{"compound": "triclinic C10H6Se2", "space_group": "No. 2", "experiment": "volume = 12.25 Å³/atom (298 K, diffraction)", "method": "r²SCAN+D3(BJ)", "volume per atom [Å³/atom]": 12}
{"compound": "tetragonal MgPt6Ga", "space_group": "No. 123", "method": "DFT-PBEsol", "volume per atom [Å³/atom]": 15}